Q: What does MACE-MPA-0 (machine-learned potential) give for orthorhombic NbO4V (#26)?
A: The average volume per atom is 13.0 Å³/atom.

Q: What does HSE06 hybrid DFT give for Tl2FeSe2 (Ibam) (remark: not the ground state)?
A: The average volume per atom is 29.1 Å³/atom.

Q: What does DFT (PBEsol) give for orthorhombic Ag3Pt5 (#38) (-1% biaxial strain parallel to (001))?
A: The average volume per atom is 15.4 Å³/atom.

Q: What does DFT (PBEsol) give for orthorhombic Hg2InLiS4 (#31)?
A: The average volume per atom is 23.8 Å³/atom.

Q: What does PET-OMat-S (machine-learned potential) give for trigonal AlAsB5P5 (#156)?
A: The average volume per atom is 13.4 Å³/atom.

Q: What does PET-OMat-S (machine-learned potential) give for monoclinic Ru2Y3Zn4 (#12)?
A: The average volume per atom is 19.7 Å³/atom.

Q: What does PET-MAD-S 1.6 (machine-learned potential) give for tetragonal AlAu2BaSn (#129) (at 1.5 gigapascals)?
A: The average volume per atom is 24.0 Å³/atom.

Q: What does GAM give for orthorhombic Be3MoN3 (#63)?
A: The average volume per atom is 10.5 Å³/atom.

Task: estimate the r2SCAN+rVV10 result for tetragonal CS2 (#136).
Answer: average volume per atom 26.1 Å³/atom

Task: estimate the HSE06+D3 result for rhombohedral GaS (#166) (under uniaxial strain of -1.2% in the [11-20] direction).
Answer: average volume per atom 21.8 Å³/atom
In experiments on unstrained GaS (P63/mmc), the volume is 21.57 Å³/atom (diffraction).

Q: What does r2SCAN meta-GGA give for tetragonal Ge9Si2Sn (#115)?
A: The average volume per atom is 23.2 Å³/atom.

Q: What does DFT (PBEsol) give for In5GaAl2N2P6 (Cm) (+1% uniaxial strain along [001])?
A: The average volume per atom is 20.9 Å³/atom.

Task: estimate the r2SCAN+D3(BJ) result for triclinic C16H4I4N4 (#2) (at 1.5 gigapascals).
Answer: average volume per atom 13.8 Å³/atom

Q: What does MACE-MPA-0 (machine-learned potential) give for tetragonal Ca2Mg2Se5Sn (#107)?
A: The average volume per atom is 24.8 Å³/atom.

Q: What does r2SCAN meta-GGA give for Sc2TaCo (Imm2) (+2% biaxial strain in the (010) plane)?
A: The average volume per atom is 18.7 Å³/atom.

Q: What does r2SCAN meta-GGA give for 2H-CuO2Y (-1.5% biaxial strain parallel to (0001))?
A: The average volume per atom is 15.0 Å³/atom.

Task: estimate the MACE-MPA-0 (machine-learned potential) result for cubic Al6LaLuMn2 (#225).
Answer: average volume per atom 19.1 Å³/atom

Q: What does DFT (PBEsol) give for Hf4TiMo (Amm2) (at 4 GPa)?
A: The average volume per atom is 19.0 Å³/atom.

Q: What does PET-OMat-S (machine-learned potential) give for tetragonal HfSeSi (#129) (-1% biaxial strain parallel to (100))?
A: The average volume per atom is 18.2 Å³/atom.
Measurements on unstrained HfSeSi (P4/nmm) find a volume of 18.27 Å³/atom (diffraction).

Q: What does r2SCAN+D3(BJ) give for triclinic C4N5Se3 (#2) (-1% biaxial strain parallel to (001))?
A: The average volume per atom is 14.4 Å³/atom.

Task: estimate the DFT (PBEsol) result for orthorhombic MoNiSi7W3 (#25).
Answer: average volume per atom 15.0 Å³/atom

Task: estimate the OFR2 result for ScTaMn4 (P4/mmm) (remark: doubtful).
Answer: average volume per atom 14.0 Å³/atom

Q: What does EAM (force field) give for tetragonal Ni2PtZr5 (#115)?
A: The average volume per atom is 18.9 Å³/atom.

Q: What does MACE-MPA-0 (machine-learned potential) give for Al3GaN4 (P3m1)?
A: The average volume per atom is 10.9 Å³/atom.